* Ag3TeSe3Br (R3m): PET-OMat-S (machine-learned potential) volume per atom 30 Å³/atom
* LaMnFeSi2 (I-4m2): HSE06 volume per atom 19 Å³/atom
* Lu2Pt2Al (C2/m): r2SCAN volume per atom 20 Å³/atom
* 1T-TiTe2 (P-3m1), uniaxial strain ∥ [1-100]: +1.5%: SCAN+rVV10 volume per atom 27 Å³/atom; vs lab value: unstrained TiTe2 (P-3m1): volume = 26.76 Å³/atom (diffraction)
* BaCaSbH (P-6m2): SCAN+rVV10 volume per atom 28 Å³/atom
* GaAlAsSb (Pmm2), -1.6% biaxial strain in the (001) plane: MACE-MPA-0 (machine-learned potential) volume per atom 26 Å³/atom
* Ti6Sc2O (P-3m1): MACE-MPA-0 (machine-learned potential) volume per atom 17 Å³/atom
* Ti2Ni (I4/mmm): LDA volume per atom 14 Å³/atom; vs lab value: Ti2Ni (Fd-3m): volume = 15.11 Å³/atom (diffraction)
* Ti2Rh (I4/mmm): LDA volume per atom 14 Å³/atom
* RbBC (P63/mmc): r2SCAN volume per atom 13 Å³/atom
* ordered Cs0.5Rb2.5AuBr2 (C2/m): MACE-MPA-0 (machine-learned potential) volume per atom 43 Å³/atom
* LiH4WNS4 (I-4): SCAN+rVV10 volume per atom 17 Å³/atom
* Ti2InC (P63/mmc), (10-10) in-plane biaxial strain of +3.6%: r2SCAN volume per atom 16 Å³/atom
* Pd5GaP (P4/mmm): r2SCAN volume per atom 15 Å³/atom
* ordered In0.25Ga0.75P0.75As0.25 (Cm): GFN1-xTB (tight binding) volume per atom 23 Å³/atom
* Al3Ga2P3Se3 (Pmm2): LDA volume per atom 22 Å³/atom